Task: estimate the SevenNet-l3i5 (machine-learned potential) result for Mg5STe4 in R3m (remark: without LO-TO splitting).
Answer: highest zone-center phonon 323 cm⁻¹

Q: What does MACE-MPA-0 (machine-learned potential) give for cubic BaTiO3?
A: The longitudinal speed of sound in a polycrystal is 7.267 km/s, the transverse speed of sound in a polycrystal is 4.212 km/s and the elastic Debye temperature is 590.3 K.
When BaTiO3 (P4mm) is measured, the longitudinal speed of sound is 5.5 km/s and the transverse speed of sound is 2.9 km/s.

Q: What does PBEsol give for CuAu-ordered Ga2AsSb?
A: The bulk modulus is 59 GPa.

Q: What does HSE06 give for La2TiBiO6 (lanthanum titanium bismuth oxide) in No. 146?
A: The magnetic moment is 0.1 μB per atom.

Task: estimate the PBEsol result for ScZrTaV in Pmm2 (+2.25% biaxial strain in the (001) plane).
Answer: lattice constant a 3.435 Å, lattice constant b 4.571 Å, lattice constant c 4.812 Å, density 8.090 g/cm³, mean distance to the nearest neighbour 2.869 Å and shortest distance from V to its first shell of neighbours 2.858 Å

Task: estimate the PBEsol result for Nb2O5 (niobium oxide) in No. 55 (10 GPa).
Answer: volume 12 Å³ per atom
When Nb2O5 (C2/c) at ambient pressure is measured, the volume is 11.91 Å³/atom (diffraction).

Q: What does MACE-MPA-0 (machine-learned potential) give for HfNi2Sb (hafnium nickel antimonide) in No. 194 ((11-20)-plane biaxial strain: +3%)?
A: The energy relative to the unstrained cell is 16.61 meV/atom and the mean in-plane stress, positive in tension is 5.004 GPa.

Task: estimate the PBEsol result for CaMgC2O6 in No. 148 (in the CaCdC2O6 lattice).
Answer: static dielectric constant 10
In the lab, unstrained CaMgC2O6 (dolomite, R-3) shows a static permittivity of 6.8.

Q: What does LDA give for Zr2CN in No. 123 (uniaxially strained by +1.5% along [100])?
A: The density of states at the Fermi level is 0.245 states/eV per atom and the mean Fermi velocity is 7.896 10⁵ m/s.

Q: What does PBE give for TaSiC2 in No. 156?
A: The density of states within about 0.4 eV of the Fermi level is 0.189 states/eV per atom.

Task: estimate the rVV10 result for NbWSe3Te in P3m1.
Answer: density of states within about 0.2 eV of the Fermi level 0.616 states/eV per atom

Task: estimate the r2SCAN result for FePd in Pm-3m (at 4.5 GPa) (remark: not the ground state).
Answer: volume 14 Å³ per atom